Task: estimate the PBEsol result for ScTi2Zn6 (space group #191).
Answer: K0 107 GPa

Q: What does PET-OMAD-S (machine-learned potential) give for Pd2AgAl (space group #123)?
A: The isotropic shear modulus μ (Hill approximation) is 54.04 GPa, the Young's modulus (Voigt–Reuss–Hill average) is 144.5 GPa, the elastic stiffness constant C11 is 218.9 GPa, the elastic stiffness constant C12 is 97.35 GPa, the elastic stiffness constant C13 is 127.7 GPa and the elastic stiffness constant C33 is 184.3 GPa.

Task: estimate the MEAM (force field) result for L12 CrNi3.
Answer: V/N 11.1 Å³ per atom

Task: estimate the LDA result for HgZn3SeTe3 (space group #38).
Answer: K0 54 GPa

Task: estimate the MACE-MPA-0 (machine-learned potential) result for BaCu2Si2N (space group #139).
Answer: formation energy -0.53 eV atom⁻¹

Q: What does MACE-MPA-0 (machine-learned potential) give for BaCd3Se4 (space group #194)?
A: The V/N is 26.6 Å³ per atom.

Measurements on unstrained MnAlGe (P4/nmm) find a volume of 15.15 Å³/atom (diffraction).
Q: What does MACE-MPA-0 (machine-learned potential) give for Cu2Sb-type MnAlGe (space group P4/nmm) (-1% biaxial strain in the (110) plane)?
A: The V/N is 14.6 Å³ per atom.

Q: What does PBEsol give for MgHfAgZn (space group #216)?
A: The V/N is 17.6 Å³ per atom.

When unstrained TaC (NaCl type, Fm-3m) is measured, the resistivity is 30 μΩ cm.
Task: estimate the PBEsol result for rock-salt TaC (space group Fm-3m) (-1.6% biaxial strain in the (110) plane).
Answer: electron-phonon resistivity at 300 K 13.5 μΩ·cm

Q: What does LDA give for MoAgNi2 (space group #119) (remark: doubtful: it includes the strain energy of another functional's geometry)?
A: The formation energy is 0.33 eV atom⁻¹.

Task: estimate the PBEsol result for BaCu2AlS4 (space group #121) (remark: doubtful).
Answer: phonon-limited basal-plane resistivity at 300 K 107.3 μΩ·cm, phonon resistivity ρph parallel to c at T = 300 K 244.0 μΩ·cm, EPC constant λ 0.672 and electron mean free path λ (300 K) 2.781 nm

Task: estimate the r2SCAN result for CdSc2ZrO (space group P4/mmm).
Answer: lowest optical phonon frequency at Γ (imaginary shown as negative) 130.0 1/cm, phonon-limited basal-plane resistivity at 300 K 31.48 μΩ·cm, phonon resistivity ρph parallel to c at T = 300 K 26.42 μΩ·cm, EPC constant λ 0.315 and electron mean free path λ (300 K) 6.191 nm

Task: estimate the r2SCANh result for Sn2Si3Ge5 (space group #160).
Answer: V/N 24.0 Å³ per atom

Experiment gives ZrS3 (P21/m) a smallest direct gap of 2.57 eV (ZrSe3 type, single crystal, E perpendicular to b, optical absorption).
Q: What does rVV10 give for ZrS3 (space group P21/m)?
A: The calculated direct band gap is 1.264 eV.

Task: estimate the r2SCAN+rVV10 result for Mo4Se5Te3 (space group #156).
Answer: formation energy -0.56 eV atom⁻¹

Task: estimate the HSE12s result for NbTiMo2 (space group Imm2).
Answer: N(E) within ~0.2 eV of EF 0.650 states/eV per atom and average Fermi velocity 4.830 10⁵ m/s

Task: estimate the PBEsol result for MnRh2Al3 (space group P4/mmm) (-0.75% biaxial strain in the (001) plane).
Answer: lowest optical phonon frequency at Γ (imaginary shown as negative) 125.8 1/cm

Task: estimate the LDA result for TaMoCSe2 (space group #156).
Answer: V/N 15.9 Å³ per atom

Q: What does SevenNet-0 (machine-learned potential) give for LuGdO4 (space group Cm)?
A: The isotropic shear modulus μ (Hill approximation) is 45.70 GPa, the Young's modulus (Voigt–Reuss–Hill average) is 122.6 GPa, the ν_VRH is 0.342, the polycrystalline P-wave velocity is 4.717 km/s, the transverse acoustic velocity vT in polycrystalline form is 2.313 km/s and the ΘD (elastic) is 330.3 K.

Q: What does PBEsol give for BaPbO3 (space group R-3)?
A: The lowest optical phonon frequency at Γ (imaginary shown as negative) is 91.31 1/cm, the ⟨ε∞⟩ is 4.957, the isotropically averaged refractive index n(λ → ∞) is 2.226 and the birefringence Δn (ne − no) is -0.185.

Q: What does HSE06+D3 give for In3AlS6 (space group Cm) (at 2 GPa)?
A: The calculated direct band gap is 1.871 eV.

Q: What does HSE06 give for Ag2PbO2 (space group C2/c) (+2.4% biaxial strain in the (010) plane, other dimensions held)?
A: The calculated direct band gap is 2.750 eV.

Q: What does HSEsol+SOC give for PtNiSi (space group #129)?
A: The V/N is 12.2 Å³ per atom.

Task: estimate the HSE12s result for MgHgF4 (space group #123).
Answer: calculated direct band gap 4.717 eV and median ħω of optical transitions 14.33 eV

Task: estimate the PET-MAD-S 1.6 (machine-learned potential) result for ZrNbN2 (space group #174).
Answer: lowest optical phonon frequency at Γ (imaginary shown as negative) 197.5 1/cm

Task: estimate the PBEsol result for LuRhH6 (space group #166) (at the lattice parameters of LaRhH6) (remark: doubtful).
Answer: lowest optical phonon frequency at Γ (imaginary shown as negative) -202.7 1/cm

Experimentally, unstrained MnB (Pnma) has a volume of 8.59 Å³/atom (300 K, diffraction).
Q: What does PET-OMat-S (machine-learned potential) give for FeB-type MnB (space group Pnma) (-1% biaxial strain in the (100) plane)?
A: The V/N is 8.3 Å³ per atom.

Q: What does PBEsol give for Ag2HgSbTe4 (space group #121)?
A: The elastic stiffness constant C33 is 48.61 GPa, the elastic stiffness constant C44 is 12.39 GPa, the ν_VRH is 0.411, the polycrystalline P-wave velocity is 2.913 km/s, the transverse acoustic velocity vT in polycrystalline form is 1.131 km/s and the ΘD (elastic) is 118.4 K.

Q: What does PBEsol give for BaAg2SnS2Se2 (space group #5)?
A: The V/N is 25.7 Å³ per atom.

Q: What does PET-OMAD-S (machine-learned potential) give for CaZnGa (space group #194)?
A: The elastic stiffness constant C44 is 34.85 GPa, the ν_VRH is 0.174, the polycrystalline P-wave velocity is 4.541 km/s, the transverse acoustic velocity vT in polycrystalline form is 2.852 km/s and the ΘD (elastic) is 342.3 K.

Task: estimate the r2SCAN result for LaY2LuO6 (space group #156) (under biaxial strain of -0.5% in the (0001) plane).
Answer: ε(0) 20.8

Q: What does r2SCAN+rVV10 give for Mg2CdZnO4 (space group #121) (remark: doubtful: it includes the strain energy of another functional's geometry)?
A: The formation energy is -2.18 eV atom⁻¹.